| Compound | Space group | Case | observed | Functional | Remark | Result |
|---|---|---|---|---|---|---|
| Ag2MgGeSe4 | I-4, #82 | - | - | r2SCAN meta-GGA | - | magnetization M 0.00 μB/atom |
| Lu15Bi16ReO48 | P1, #1 | - | - | r2SCAN meta-GGA | the magnetic order is undecided | largest local moment 1.39 μ_B; net magnetization 0.02 T; energetic preference for ferromagnetism over the lowest-lying alternative ordering 0.0 meV per magnetic atom |
| (211) Ga2SiTe surface | I-42d, #122 | - | - | r2SCAN+rVV10 | - | surface energy 0.84 J/m^2 |
| Sr2Al2O5 | Ima2, #46 | - | - | DD-r2SCANH with spin-orbit coupling | - | E_g^dir − E_g (DD-r2SCANH) 0.00 eV |
| (230) ZnIn2GeN4 surface | Pmn21, #31 | - | - | r2SCAN+rVV10 | - | surface energy 1.76 J/m^2 |
| Y4SbS2 | Cmcm | - | - | r2SCAN+rVV10 | - | calculated energy gap 0.00 eV |
| NbMoB | Cmcm | - | - | GGA-PBEsol | - | shear modulus 160 GPa; elastic modulus 402 GPa |
| Pd16AuSe31 | P1, #1 | - | - | r2SCAN meta-GGA | - | shear modulus 28 GPa; elastic modulus 71 GPa |
| Bi2Si2O7 | C2/m, #12 | O_{i} | - | r2SCAN, against HSE06's band edges | - | acceptor transition level relative to the valence band maximum 1.12 eV; depth ΔE of the deepest defect level from the closer of E_c and E_v 1.12 eV |
| La6Ir3Ag | P21/m, #11 | - | - | r2SCAN+rVV10 | - | elongation ratio of the Wulff shape 1.21; flatness of the Wulff construction 1.236; percentage area of the main crystallographic form in the equilibrium habit 26 %; area-weighted mean surface energy from the Wulff construction 0.87 J/m^2; E_form (5 nm NP) -0.384 eV atom⁻¹; equilibrium crystal shape (ECS) sphericity Ψ 0.90 |
| Ta16AgC8As7 | P-6m2 | - | - | r2SCAN meta-GGA | - | bulk elastic modulus 229 GPa |
| Ba8HfSn7O24 | I4/mmm, #139 | - | - | HSE06 hybrid DFT | - | calculated energy gap 3.25 eV |
| K2NaGaP2 | Ibam, #72 | - | - | r2SCAN+rVV10 | - | magnetization M 0.00 μB/atom |
| pseudowollastonite-type SrGeO3 | C2/c | - | - | r2SCAN meta-GGA | - | ε_STH − ε_VBM 2.15 eV; hole self-trapping energy 0.852 eV |
| La17FeSn6O36 | P1, #1 | - | - | r2SCAN meta-GGA | - | shear modulus 33 GPa; elastic modulus 88 GPa |
| (11-21) ZrCoGa surface | P-62m, #189 | - | - | r2SCAN meta-GGA | on the CoGa side of (11−21), O next to Zr, H to Co and Zr | E_a(H2O* dissociation, r2SCAN) 0.50 eV; final-state energy for H2O dissociation onto adjacent sites (r2SCAN) -2.23 eV; r2SCAN transition-state energy for H2O dissociation -0.551 eV |
| (01-15) ordered Hf0.25Zr0.75N surface | R-3m, #166 | - | - | GGA-PBEsol | - | surface energy 2.03 J/m^2 |
| (010) Hg8Cd3VTe12 surface | P1, #1 | - | - | r2SCAN+rVV10 | - | surface energy 0.29 J/m^2 |
| Mn4C | Pm-3m, #221 | - | - | r2SCAN meta-GGA | - | cell volume per atom 12.8 Å³/atom |
| (0001) Bi3Cd5O12 surface | R-3, #148 | - | - | r2SCAN meta-GGA | - | workfunction 6.17 eV |
| (110) Nb5Mo5Si6 surface | Cm, #8 | - | - | r2SCAN meta-GGA | - | surface energy 2.24 J/m^2 |
| MgScGaO4 | R3m, #160 | - | - | HSE06 hybrid DFT | - | calculated energy gap 5.01 eV |
| ordered In1.5Ga0.5O3 | Ia-3, #206 | - | - | r2SCAN meta-GGA | - | density 6.91 g/cm^3; E_compound − E_competing phases 39 meV atom⁻¹; cohesive energy per atom 4.58 eV atom⁻¹ |
| Sc3Ga | P63/mmc, #194 | - | - | GGA-PBEsol | - | density 4.19 g/cm^3; E_compound − E_competing phases 34 meV atom⁻¹; electronic density of states at the Fermi level N(E_F) 1.49 per eV per atom |
| Bi4Si3O12 | I-43d, #220 | - | volume 14.32 Å³/atom (diffraction) | r2SCAN meta-GGA | - | cell volume per atom 14.4 Å³/atom |
| FeCo4Al3 | Im-3m | - | - | r2SCAN, from the Fermi surface | - | ⟨ħω_p⟩ 3.15 eV |
| ilmenite MgSnO3 | - | - | - | a search for surface states (r2SCAN) | - | calculated in-gap extent of unoccupied surface states below the bulk CBM 0.00 eV; calculated in-gap extent of occupied surface states above the bulk VBM 0.01 eV; calculated combined extension of occupied and unoccupied surface states into the gap 0.01 eV |
| AcTe3 | Cmcm, #63 | - | - | rev-vdW-DF2 | - | enthalpy of formation -1.09 eV atom⁻¹ |
| Ca2PuRu2 | C2/c, #15 | - | - | r2SCAN meta-GGA | - | shear modulus 31 GPa; elastic modulus 80 GPa |
| MgV4O10 | P-1 | element: O | - | r2SCAN+U | - | E_f(V_O) at the surface 3.23 eV |
| Ti4Ga2AlGe5 | I-4m2, #119 | Zn_{i} | - | r2SCAN meta-GGA | - | binding energy for single-Zn insertion -1.72 eV; insertion voltage V_ins (one Zn atom added) -0.86 V; effective volume of one added zinc atom 19.5 Å3; change in total magnetic moment of the cell on adding one Zn atom 0.00 μ_B |
| L12 TiPt3 | Pm-3m | (111) surface | - | RPA, on RPBE's structures | - | ΔE_H* (RPA) -0.48 eV; CO adsorption energy (RPA) -1.15 eV; ΔE_H* − ΔE_CO* at the RPA level 0.67 eV |